C6H16GaNO (P21): calculated and measured properties

Volume. Experiment gives 9.05 Å³/atom (153 K, diffraction). Calculations give 8.38 Å³/atom with r2SCAN+rVV10.